DFT results

Task: estimate the PBEsol result for Cs2AgBiBr6 (space group Fm-3m).
Answer: directional harmonic mean hole mass ⟨1/m_h*⟩⁻¹ 0.347 m0, G_H 9.59 GPa, Young's modulus (Voigt–Reuss–Hill average) 25.72 GPa, C11 46.04 GPa and C12 17.28 GPa
As measured, it has a Young's modulus of 22.6 GPa, a C11 of 40.2 GPa (single crystal, 293 K, Brillouin light scattering) and a C12 of 19.4 GPa (single crystal, 293 K, Brillouin light scattering).

Q: What does rev-vdW-DF2 give for Mo₃WS₄Se₄ (space group Pm, monoclinic)?
A: The directional harmonic mean hole mass ⟨1/m_h*⟩⁻¹ is 0.924 m0.